First-principles data

## Mn2Fe2Co in C2/m
MEAM (force field) results
Hill-averaged shear modulus G$_{H}$: 58.23 GPa
aggregate Young's modulus Y (VRH): 156.6 GPa
VRH Poisson's ratio: 0.345
v$_{L}$ (polycrystal): 5.571 km s⁻¹
speed of sound (shear waves, polycrystal): 2.712 km s⁻¹
elastic Debye temperature θ$_{D}$: 398.8 K

## Sc$_{6}$MgCdC$_{2}$ in Fm$\bar{3}$m
PBEsol results
Hill-averaged shear modulus G$_{H}$: 47.51 GPa
aggregate Young's modulus Y (VRH): 121.9 GPa
largest normal-mode wavenumber at the simulation cell's Brillouin-zone center: 472.2 1/cm
mixing energy relative to Sc$_{3}$CdC and Sc$_{3}$MgC in the Pm$\bar{3}$m structure: 6.280 meV atom⁻¹

## ZnAlGaSe$_{4}$ in I$\bar{4}$
SevenNet-0 (machine-learned potential) results
Hill-averaged shear modulus G$_{H}$: 20.29 GPa
aggregate Young's modulus Y (VRH): 51.49 GPa
stiffness matrix element C11: 53.29 GPa
stiffness matrix element C12: 27.86 GPa
stiffness matrix element C13: 28.96 GPa
stiffness matrix element C33: 55.94 GPa

## Hf$_{3}$ZrMoWN$_{6}$ in R3
SevenNet-0 (machine-learned potential) results
Hill-averaged shear modulus G$_{H}$: 101.0 GPa
aggregate Young's modulus Y (VRH): 267.4 GPa
stiffness matrix element C11: 354.6 GPa
stiffness matrix element C12: 157.2 GPa
stiffness matrix element C13: 181.7 GPa
stiffness matrix element C33: 600.7 GPa

## HfSnSi$_{2}$O$_{8}$ in I$\bar{4}$m2
SevenNet-0 (machine-learned potential) results
Hill-averaged shear modulus G$_{H}$: 91.30 GPa
aggregate Young's modulus Y (VRH): 238.1 GPa
largest normal-mode wavenumber at the simulation cell's Brillouin-zone center: 966.8 1/cm
mixing energy relative to HfSiO$_{4}$ and SnSiO$_{4}$ in the I41/amd structure: 8.535 meV atom⁻¹
VRH Poisson's ratio: 0.304
v$_{L}$ (polycrystal): 7.338 km s⁻¹

## Co$_{4}$HfZrSiGe$_{3}$ in Amm2
MACE-MPA-0 (machine-learned potential) results
Hill-averaged shear modulus G$_{H}$: 73.66 GPa
aggregate Young's modulus Y (VRH): 193.1 GPa
largest normal-mode wavenumber at the simulation cell's Brillouin-zone center: 399.8 1/cm
mixing energy relative to Co$_{4}$HfZrSi$_{4}$ and Co$_{4}$HfZrGe$_{4}$ in the Cmmm structure: 0.749 meV atom⁻¹

## TaWMo10 in I4/mmm
EAM (force field) results
Hill-averaged shear modulus G$_{H}$: 120.7 GPa
aggregate Young's modulus Y (VRH): 314.4 GPa
largest normal-mode wavenumber at the simulation cell's Brillouin-zone center: 280.7 1/cm
mixing energy relative to WMo$_{5}$ and TaMo$_{5}$ in the P4/mmm structure: -5.310 meV atom⁻¹

## indium nitride (InN) in F$\bar{4}$3m
r²SCAN results
remark: doubtful
Hill-averaged shear modulus G$_{H}$: 49.79 GPa
aggregate Young's modulus Y (VRH): 133.5 GPa
stiffness matrix element C11: 174.2 GPa
stiffness matrix element C12: 122.6 GPa
stiffness matrix element C44: 77.17 GPa
VRH Poisson's ratio: 0.341

## WMoS$_{2}$Te$_{2}$ in Cm
PET-OMAD-S+D3(BJ) (machine-learned potential) results
Hill-averaged shear modulus G$_{H}$: 38.74 GPa
aggregate Young's modulus Y (VRH): 97.35 GPa
VRH Poisson's ratio: 0.256

## Mn$_{3}$Au$_{3}$Sn$_{2}$ in Amm2
MACE-MPA-0 (machine-learned potential) results
Hill-averaged shear modulus G$_{H}$: 13.94 GPa
aggregate Young's modulus Y (VRH): 39.32 GPa
largest normal-mode wavenumber at the simulation cell's Brillouin-zone center: 171.1 1/cm
VRH Poisson's ratio: 0.411
v$_{L}$ (polycrystal): 2.839 km s⁻¹
speed of sound (shear waves, polycrystal): 1.105 km s⁻¹

## Cu3Ni in Pm-3m
EAM (force field) results
Hill-averaged shear modulus G$_{H}$: 56.13 GPa
aggregate Young's modulus Y (VRH): 149.5 GPa
mixing enthalpy (reference states: Cu and Ni, both in space group Fm$\bar{3}$m): 18.74 meV atom⁻¹
VRH Poisson's ratio: 0.332
v$_{L}$ (polycrystal): 5.032 km s⁻¹
speed of sound (shear waves, polycrystal): 2.526 km s⁻¹

## Ba4Sn2TiRuO12 in I4/mmm
MACE-MPA-0 (machine-learned potential) results
Hill-averaged shear modulus G$_{H}$: 83.03 GPa
aggregate Young's modulus Y (VRH): 208.3 GPa
largest normal-mode wavenumber at the simulation cell's Brillouin-zone center: 718.7 1/cm
mixing energy relative to Ba$_{2}$SnTiO$_{6}$ and Ba$_{2}$SnRuO$_{6}$ in the P4/mmm structure: -12.99 meV atom⁻¹

## BaAg$_{2}$GeSe$_{4}$ in I222
r2SCAN+D3(BJ)-ATM results
Hill-averaged shear modulus G$_{H}$: 16.04 GPa
aggregate Young's modulus Y (VRH): 42.39 GPa
VRH Poisson's ratio: 0.321
v$_{L}$ (polycrystal): 3.241 km s⁻¹
speed of sound (shear waves, polycrystal): 1.663 km s⁻¹
elastic Debye temperature θ$_{D}$: 185.9 K

## Co$_{2}$NiCu$_{2}$ in P3m1
PET-OMat-S (machine-learned potential) results
Hill-averaged shear modulus G$_{H}$: 69.17 GPa
aggregate Young's modulus Y (VRH): 182.4 GPa
stiffness matrix element C11: 278.9 GPa
stiffness matrix element C12: 133.3 GPa
stiffness matrix element C13: 95.64 GPa
stiffness matrix element C33: 302.5 GPa

## SnCSi$_{22}$ in P1
MACE-MPA-0 (machine-learned potential) results
Hill-averaged shear modulus G$_{H}$: 44.16 GPa
aggregate Young's modulus Y (VRH): 110.8 GPa
largest normal-mode wavenumber at the simulation cell's Brillouin-zone center: 471.2 1/cm
mixing energy relative to SnSi$_{11}$ and CSi$_{11}$ in the C2 structure: 3.508 meV atom⁻¹
VRH Poisson's ratio: 0.255
hardness (Vickers, empirical estimate): 6.669 GPa

## Mo$_{4}$S$_{7}$Se in Cm
PET-OMat-S+D3(BJ) (machine-learned potential) results
Hill-averaged shear modulus G$_{H}$: 35.48 GPa
aggregate Young's modulus Y (VRH): 88.05 GPa

## NaCl-type tin monosulfide
SevenNet-0 (machine-learned potential) results
Hill-averaged shear modulus G$_{H}$: 18.54 GPa
aggregate Young's modulus Y (VRH): 49.78 GPa
stiffness matrix element C11: 111.1 GPa
stiffness matrix element C12: 23.43 GPa
stiffness matrix element C44: 9.50 GPa
VRH Poisson's ratio: 0.343
observed: SnS (Pnma): shear modulus 14.5 GPa (ultrasonic pulse echo), Young's modulus 39.6 GPa (ultrasonic pulse echo), Poisson's ratio 0.251 (polycrystal, 97% dense, ultrasonic longitudinal and transverse speeds)

## Mg4ZnO5 in Immm
rigid-ion Morse (force field) results
Hill-averaged shear modulus G$_{H}$: 103.1 GPa
aggregate Young's modulus Y (VRH): 257.8 GPa
VRH Poisson's ratio: 0.251
v$_{L}$ (polycrystal): 8.515 km s⁻¹
speed of sound (shear waves, polycrystal): 4.913 km s⁻¹
elastic Debye temperature θ$_{D}$: 768.6 K

## Fe in Fm-3m
PET-OMat-S (machine-learned potential) results
Hill-averaged shear modulus G$_{H}$: 99.82 GPa
aggregate Young's modulus Y (VRH): 229.0 GPa
stiffness matrix element C11: 168.0 GPa
stiffness matrix element C12: 78.19 GPa
stiffness matrix element C44: 169.0 GPa
VRH Poisson's ratio: 0.147
observed: Fe (Im-3m): Poisson's ratio 0.29 (polycrystal, 295 K); Fe (α bcc, Im-3m): shear modulus 82 GPa; Fe (α, Im-3m): Young's modulus 200 GPa

## InGaPAs in Pmm2
PBEsol results
Hill-averaged shear modulus G$_{H}$: 36.45 GPa
aggregate Young's modulus Y (VRH): 92.74 GPa
VRH Poisson's ratio: 0.272
v$_{L}$ (polycrystal): 4.809 km s⁻¹
speed of sound (shear waves, polycrystal): 2.690 km s⁻¹
elastic Debye temperature θ$_{D}$: 309.3 K

## WMoSe$_{2}$S$_{2}$ in P3m1
GFN1-xTB (tight binding) results
Hill-averaged shear modulus G$_{H}$: 31.32 GPa
aggregate Young's modulus Y (VRH): 79.09 GPa
mixing energy relative to WMoSe$_{4}$ and WMoS$_{4}$ in the P$\bar{6}$m2 structure: -10.44 meV atom⁻¹
VRH Poisson's ratio: 0.263

## Pd$_{2}$TeSe$_{3}$ in P2$_{1}$
PET-OMat-S (machine-learned potential) results
Hill-averaged shear modulus G$_{H}$: 16.54 GPa
aggregate Young's modulus Y (VRH): 46.15 GPa
VRH Poisson's ratio: 0.395
v$_{L}$ (polycrystal): 3.605 km s⁻¹
speed of sound (shear waves, polycrystal): 1.502 km s⁻¹
elastic Debye temperature θ$_{D}$: 181.1 K

## Ta$_{6}$CN$_{2}$ in P312
PET-MAD-S 1.6 (machine-learned potential) results
Hill-averaged shear modulus G$_{H}$: 122.2 GPa
aggregate Young's modulus Y (VRH): 314.3 GPa
largest normal-mode wavenumber at the simulation cell's Brillouin-zone center: 645.2 1/cm
mixing energy relative to Ta$_{2}$N and Ta$_{2}$C in the P$\bar{3}$1m structure: -20.77 meV atom⁻¹
VRH Poisson's ratio: 0.286
v$_{L}$ (polycrystal): 5.137 km s⁻¹

## Ga$_{5}$AsSb$_{4}$ in Imm2
SevenNet-0 (machine-learned potential) results
Hill-averaged shear modulus G$_{H}$: 17.36 GPa
aggregate Young's modulus Y (VRH): 45.92 GPa